Calculated properties

Within optB86b-vdW, Ca2NiO3Br [P4/nmm, No. 129] (remark: doubtful: it includes the strain energy of another functional's geometry) is found to have a ΔEf of -2.25 eV atom⁻¹.
Mn2Fe3Pt3 [R-3m, No. 166] (fixed Mn2Fe3Co3 cell) was studied in PBEsol, where its mean nearest-neighbour (NN) spacing equals 2.332 Å and its average Pt-site bond length (12 nearest neighbors) equals 2.467 Å.
Hf2Rh [I4/mmm, No. 139] was studied in SevenNet-0 (machine-learned potential), where its bulk modulus B0 equals 157 GPa.
MgGa2SSe3 [P1] was studied in TASK, where its mh* (harmonic average over directions) equals 0.749 m_0.
Ti4MnCu3 [P4/mmm, No. 123] was studied in LDA (remark: doubtful), where its ΔEf equals -0.15 eV atom⁻¹.
Within HLE17, Cs2MgPbP2 [P-4m2, No. 115] is found to have a density of electronic states g(E) within roughly 0.2 eV on either side of the Fermi level of 0.196 states/eV per atom.
LaIrCoO6 [P312, No. 149] was studied in PBEsol, where its average volume per atom equals 12.5 Å3/atom.
Within HSE06+D3, C16H8F6O6S2 [P-1] (at 1 GPa) is found to have a cell parameter a of 5.739 Å, a cell parameter along the b axis of 8.363 Å, a lattice parameter c of 9.446 Å, a mass per unit volume of 1.961 g/cm^3, a mean nearest-neighbour (NN) spacing of 1.248 Å and a min. H–1NN distance of 1.079 Å. Measurements on C16H8F6O6S2 (P-1) find a = 5.801, b = 8.592, c = 9.705 Å (single crystal, 100 K, single-crystal X-ray diffraction, on the paper's own axes).
NbNi2Si2 [I4/mmm, No. 139] was studied in WC, where its density of electronic states g(E) within roughly 0.2 eV on either side of the Fermi level equals 0.606 states/eV per atom.
Within DD-RSH-CAM, ZnMnF6 [P312] is found to have a largest atomic spin magnetic moment of 3.120 Bohr magnetons.
Within r2SCAN, Ba2IrCuO6 [I4/m, No. 87] ((100) plane strained biaxially by +1%) (remark: doubtful) is found to have a density of electronic states g(E) within roughly 0.2 eV on either side of the Fermi level of 0.413 states/eV per atom and a largest atomic spin magnetic moment of 1.459 Bohr magnetons.
Within HISS, Sc3Rh2Pt [P4/mmm] (-3% biaxial strain in the (001) plane) (remark: doubtful: the k-mesh, or the interpolation on it, may be too coarse) is found to have a density of electronic states g(E) within roughly 0.2 eV on either side of the Fermi level of 0.381 states/eV per atom, an E_strained − E_unstrained of 30.40 meV per atom and an average in-plane stress (tensile positive) of -0.937 GPa.